{"formula": "CaTi2N3", "sg": "Immm", "case": "(010) surface, 6.2 Å film", "xc": "GGA-PBEsol", "surface energy [J/m2]": 1.34}
{"formula": "RbGaF3", "sg": "P-1, #2", "xc": "SCAN+rVV10", "remark": "doubtful: it includes the strain energy of another functional's geometry", "energy of formation [eV/atom]": -2.79}
{"formula": "In2Al5P2As5", "sg": "R3m", "xc": "AM05", "remark": "doubtful: it includes the strain energy of another functional's geometry", "energy of formation [eV/atom]": -0.36}
{"formula": "Ti6As2O", "sg": "C2/m, #12", "xc": "HSE", "density of states within about 0.4 eV of the Fermi level [states/eV per atom]": 0.483}
{"formula": "Y3Te2S2", "sg": "C2/m", "xc": "PET-OMat-S (machine-learned potential)", "energy of formation [eV/atom]": -1.76}
{"formula": "TiWO3", "sg": "C2/m, #12", "case": "(100) face, 15.6 Å film", "xc": "r²SCAN", "surface energy [J/m2]": 1.33}
{"formula": "IrBiSe", "sg": "P2_1/c, #14", "case": "(100) face, 12.7 Å film", "xc": "BEEF-vdW", "ionization energy [eV]": 4.53}
{"formula": "CsPbCO3F", "sg": "P-6m2, #187", "case": "Si_C center, 1 in 6", "xc": "GGA-PBEsol", "remark": "doubtful: the cell's symmetry or starting geometry may have kept it from a lower structure", "theoretical widest gap near the Fermi level [eV]": 3.507, "theoretical gap between filled and empty levels [eV]": 3.507, "measured": "undoped CsPbCO3F (P-6m2): band gap 4.15 eV"}